Calculated properties

LDA predicts that orthorhombic Bi₂ZnB₂O₇ (Pba2) has a bulk modulus of 115 GPa. HSEsol predicts that Ag7PbP3S12 (P21/c) (remark: it relaxed far from the starting structure) has a lattice constant a of 10.738 Å, a lattice constant b of 9.918 Å, a lattice constant c of 21.166 Å and a cell angle β of 119.05 degrees. When CeIn3 (Pm-3m) is measured, the ordered moment is 0.6 μB (for Ce, neutron scattering). PBEsol gives cubic CeIn₃ intermetallic (Pm3̄m) a spin moment of Ce of 0.66 μB. When LiYF4 (I41/a) is measured, the volume is 11.93 Å³/atom (diffraction). vdW-DF-cx predicts that scheelite LiYF₄ has a volume of 12.1 Å³ per atom. revPBE gives SrGa2O4 (P21/c) an electronic permittivity of 3.36. Experiment gives MgCO3 (R-3c) a = 4.633, c = 15.016 Å (magnesite, synthetic). RPBE gives magnesite (MgCO3) (R-3c) a lattice constant a of 4.735 Å and a lattice constant c of 15.573 Å. As measured, Rh2MnSn (Fm-3m) has a saturation moment per atom of 0.775 μB (L2_1). rVV10 predicts that Heusler Rh₂MnSn (Fm3̄m) (remark: in its own antiferromagnetic order) has a magnetic moment of 0.00 μB per atom. Measurements on LiBH4 (Pnma) find a formation enthalpy of -190.8 kJ/mol (298 K). optB88-vdW predicts that LiBH4 (Pnma) has a formation energy of -0.39 eV per atom.